Calculated properties

## scandium aluminate (ScAlO3) (R32, No. 155), R32-type order, 88% pairs of dissimilar atoms
PBEsol results
E_form: -3.3 eV per atom

## RuCoAl2 (P4/mmm), -1.6% biaxial strain in the (001) plane
LDA results
calculated Eg: 0.0 eV

## Li2NiCl4 (Cmmm)
PBE results
maximum atom-resolved spin moment: 1.476 μ_B

## B2 TaRu (Pm-3m, No. 221)
PBE results
remark: doubtful: it includes the strain energy of another functional's geometry
total energy with respect to the P4/mmm structure: 34.83 meV/atom

## Pb2MgSSe2 (Immm, No. 71)
PBEsol results
atomic volume: 25 Å^3/atom

## LiNbSe3 (C2/m, No. 12)
SevenNet-l3i5 (machine-learned potential) results
remark: doubtful: it relaxed to a cell whose proportions differ from the given one's by over 8%
E_form: -0.8 eV per atom

## Pb2SSe (P4/nmm, No. 129)
GW (G₀W₀@PBE) results
calculated direct gap Eg,dir: 0.603 eV
observed: PbS0.5Se0.5 (alloy, Fm-3m): band gap = 0.33 eV (300 K)

## AgCu2Sn (P-6m2, No. 187)
PET-OMat-S (machine-learned potential) results
incompressibility: 86 GPa

## CaMnFeP2 (I-4m2, No. 119), using the CaMnFeAs2 cell parameters
PBE results
average DOS within approximately ±0.2 eV of the Fermi level: 0.858 states/eV per atom
degree of spin polarisation around EF: -47.69 %
maximum atom-resolved spin moment: 1.034 μ_B

## rock-salt AlAs (Fm-3m)
GFN1-xTB (tight binding) results
incompressibility: 90 GPa
observed: AlAs (F-43m): bulk modulus = 74 GPa (X-ray diffraction in a diamond anvil cell)

## Pt2Mo-type VNi2, +2% uniaxial deformation along [100]
PET-OMAD-S (machine-learned potential) results
E_strain: 2.663 meV/atom
uniaxial stress (tension positive): 3.565 GPa

## TiVO4 (Pc), +1.5% uniaxial strain along [001], other dimensions held
LDA+U results
calculated Eg: 0.9 eV

## Pb4TeSe3 (Pm-3m, No. 221)
optB86b-vdW results
lowest ω_opt(Γ) (< 0 if imaginary): 14.09 1/cm

## 1T-TiSSe (P3m1, No. 156)
rVV10 results
lowest ω_opt(Γ) (< 0 if imaginary): 115.1 1/cm

## LaLuO3 (R-3c), at 16 GPa
PBEsol results
calculated direct gap Eg,dir: 3.677 eV
observed: LaLuO3 (Pnma): optical gap = 5.6 eV (at an unstated temperature, on a single crystal)

## CsBiF4 (R-3m, No. 166), applied [0001]–[1-100] shear of +0.75%
HSE06@PBE results
calculated Eg: 6.1 eV

## PtCu2Ga2 (R3m, No. 160)
PBE results
ρλ figure of merit for c-axis transport: 18.19 10⁻¹⁶ Ω m²

## fresnoite-type K2V3O8
PBE+U results
a-axis lattice constant: 9.025 Å
length of lattice vector c: 5.501 Å
observed: a = 8.87, c = 5.215 Å (fresnoite, 300 K)

## cubic barium zirconate, +0.8% uniaxial deformation along [111]
LDA results
static dielectric constant κ: 56
observed: unstrained BaZrO3 (perovskite, Pm-3m): static permittivity = 43 (298 K)

## K3NbO8 (I-42m, No. 121), using the Rb3NbO8 cell parameters
revTPSS results
me*: 2.82 m0

## GaAlInN3 (P3m1, No. 156)
PBEsol results
lowest ω_opt(Γ) (< 0 if imaginary): 122.1 1/cm
ε∞ (isotropic average): 7.702
orientationally averaged refractive index in the long-wavelength limit: 2.775
ne − no: 0.072

## YLuO3 (P3m1)
PBE0@PBE results
calculated Eg: 6.7 eV

## MoCoSi (F-43m, No. 216)
PBE results
average DOS within approximately ±0.2 eV of the Fermi level: 1.264 states/eV per atom
average band velocity magnitude at EF: 1.809 10⁵ m/s
degree of spin polarisation around EF: 52.58 %
arithmetic mean of the Voigt and Reuss shear moduli: 82.01 GPa
aggregate Young's modulus Y (VRH): 217.1 GPa
c11: 309.1 GPa

## MgHgF4 (Cmmm)
PBE results
a-axis lattice constant: 7.193 Å
b-axis lattice constant: 7.271 Å
length of lattice vector c: 3.300 Å
calculated density: 5.790 g/cm³
average nearest-neighbor distance: 2.074 Å
shortest center-to-vertex distance in the Mg coordination polyhedron: 1.987 Å